Simulation summary

Within r²SCAN+U, monoclinic Ga2V2O7 (space group C2/c, #15) (temperature: 300 K) is found to have a phonon thermal conductivity in the a direction inside one 100 nm grain of 2.8 W/m-K, a lattice thermal conductivity along the b axis within a single 100 nm grain of 2.5 W/m-K and a phonon thermal conductivity in the c direction inside one 100 nm grain of 2.7 W/m-K.
tetragonal Zr2FePdBi2 (space group I-42d, #122) was studied in r²SCAN + SOC (remark: The undoped crystal's own electrons and holes change the coefficient by 10 μV/K or more up to 10¹⁸ per cm³ at 600 K and up to 10¹⁹ at 900 K, and the second set's often at heavier doping and lower temperature too. Those values, of which some even have their sign reversed, hang on the gap, and on giving electrons and holes the same relaxation time. HSE06 gives these bands a gap of 1.00 eV), where its intrinsic σ/τ at 600 K equals 0.0079 ×10¹⁸ per Ω m s and its intrinsic σ/τ at 900 K equals 0.17 ×10¹⁸ per Ω m s.
Holes in the valence band of monoclinic BaInTaO5 (space group C2/c, #15) was studied in r²SCAN + SOC, where its S at carrier concentration 1e+18 cm⁻³ and T = 600 K equals 760 μV K⁻¹, its S at carrier concentration 1e+19 cm⁻³ and T = 600 K equals 561 μV K⁻¹, its S at carrier concentration 1e+20 cm⁻³ and T = 600 K equals 363 μV K⁻¹ and its S at carrier concentration 1e+21 cm⁻³ and T = 600 K equals 166 μV K⁻¹.
Within r²SCAN+rVV10, zinc-blende MgSe (space group F-43m) (at 300 K) is found to have an ω at 50% κph accumulation of 62 cm⁻¹ and an ω at 90% κph accumulation of 102 cm⁻¹.
Within HSE06 + SOC, holes in CaZrGeO5 (space group P-1) is found to have a maximum power factor per unit relaxation time (PF/τ) at 300 K of 29 ×10¹⁰ W/(m K² s), a maximum power factor per unit relaxation time (PF/τ) at 600 K of 35 ×10¹⁰ W/(m K² s) and a maximum power factor per unit relaxation time (PF/τ) at 900 K of 34 ×10¹⁰ W/(m K² s).
Within r²SCAN+rVV10, hexagonal WMoTe3Se (space group P-6m2, #187) (temperature: 600 K) is found to have a size of cubic forces relative to harmonic forces in per cent for classical thermal motion of 19, a 4ph percentage of the scattering rate of heat-carrying modes of 5 and a percentage contribution of tunneling to thermal conductivity of 1.
Within r²SCAN + SOC, tetragonal AgIn2AsS2 (space group I-4m2, #119) (remark: The undoped crystal's own electrons and holes change the coefficient by 10 μV/K or more up to 10¹⁹ per cm³ at 600 K and up to 10²⁰ at 900 K, and the second set's often at heavier doping and lower temperature too. Those values, of which some even have their sign reversed, hang on the gap, and on giving electrons and holes the same relaxation time. r2SCAN usually makes a gap too narrow. HSE06 gives these bands a gap of 0.77 eV) is found to have a thermopower of the undoped material at 300 K assuming DOS-proportional scattering of -407 μV K⁻¹, a thermopower of the undoped material at 600 K assuming DOS-proportional scattering of -185 μV K⁻¹ and a thermopower of the undoped material at 900 K assuming DOS-proportional scattering of -120 μV K⁻¹.
Within r²SCAN, B19 MoRh (space group Pmma, #51) (temperature: 600 K) is found to have a size of cubic forces relative to harmonic forces in per cent for classical thermal motion of 19, a 4ph percentage of the scattering rate of heat-carrying modes of 29 and a percentage contribution of tunneling to thermal conductivity of 1.
monoclinic Ca2MnZrO6 (space group P2_1/c, #14) (temperature: 600 K) was studied in r²SCAN+U, where its lattice thermal conductivity κL in the a direction equals 3.3 W/m-K, its κL along b equals 3.1 W/m-K and its lattice thermal conductivity κl in the c direction equals 3.2 W/m-K.
Within HSE06 + SOC, mobile electrons in tetragonal AgInGeTe4 (space group I-4, #82) is found to have a S at carrier concentration 1e+18 cm⁻³ and T = 300 K of -438 μV K⁻¹, a S at carrier concentration 1e+19 cm⁻³ and T = 300 K of -250 μV K⁻¹, a S at carrier concentration 1e+20 cm⁻³ and T = 300 K of -119 μV K⁻¹ and a S at carrier concentration 1e+21 cm⁻³ and T = 300 K of -49 μV K⁻¹.
monoclinic Bi7O5F11 (space group C2, #5) was studied in r²SCAN, where its avg. on-site spring constant k of Bi equals 204 N/m, its avg. on-site spring constant k of O equals 179 N/m and its avg. on-site spring constant k of F equals 63 N/m.
Within r²SCAN, delafossite CuAlO2 (space group R-3m, #166) is found to have a wavenumber shift per unit pressure of the highest-lying mode of 4.7 cm-1/GPa, a −d ln ω_max/d ln V of 1.09, a lowest mode Grüneisen parameter γi, excluding modes below 50 cm-1 of -0.5 and a bulk modulus of elasticity of 181 GPa. In experiments on it, the bulk modulus is 200 GPa (high-pressure X-ray diffraction).
orthorhombic SiO2 (space group C222_1, #20) was studied in r²SCAN, where its highest thickness-shear piezoelectric coupling K² equals 0.5 %, its maximum effective transverse piezoelectric stress constant of a clamped thin film equals 0.13 C/m² and its energy harvesting figure of merit in the optimum orientation equals 0.48 GPa.
Within r²SCAN + SOC, mobile electrons in trigonal BaSrZn2O2Te2 (space group P3m1, #156) is found to have a S at carrier concentration 1e+18 cm⁻³ and T = 300 K of -304 μV K⁻¹, a S at carrier concentration 1e+19 cm⁻³ and T = 300 K of -129 μV K⁻¹, a S at carrier concentration 1e+20 cm⁻³ and T = 300 K of -66 μV K⁻¹ and a S at carrier concentration 1e+21 cm⁻³ and T = 300 K of -44 μV K⁻¹.
Within HSE, monoclinic InCr5S8 (space group C2/m, #12) is found to have an electronic dielectric constant of 9.21, a refractive index (RI) of 3.03, a n_max − n_min of 0.275, an optical reflectivity at photon energies below Eg of 0.254 and an electronic polarizability of 45.1 Å³ per formula unit.
Mobile electrons in orthorhombic BaAl4S7 (space group Pmn2_1, #31) was studied in r²SCAN + SOC, where its S at carrier concentration 1e+18 cm⁻³ and T = 300 K equals -442 μV K⁻¹, its S at carrier concentration 1e+19 cm⁻³ and T = 300 K equals -249 μV K⁻¹, its S at carrier concentration 1e+20 cm⁻³ and T = 300 K equals -93 μV K⁻¹ and its S at carrier concentration 1e+21 cm⁻³ and T = 300 K equals -47 μV K⁻¹.